We ran HSE06@PBE on Ba₃Sn₂ (P4₃2₁2, #96) and found that its calculated direct band gap is 1.002 eV.

We ran r²SCAN+rVV10 on PbTiCSn (Pmm2) (remark: doubtful) and found that its mean Fermi velocity ⟨v_F⟩ is 4.510 10⁵ m/s.

When CaSrZr₂O₆ (P4/mmm, #123) is calculated with GGA-PBEsol (remark: without LO-TO splitting), the highest optical phonon frequency at Γ is 802 cm^-1.

Experiment gives SiO2 (P3221) a volume of 12.58 Å³/atom (298 K, diffraction). When β-cristobalite SiO2 (I-42d) is calculated with SevenNet-0+D3(BJ) (machine-learned potential), the atomic volume is 14.8 Å3/atom.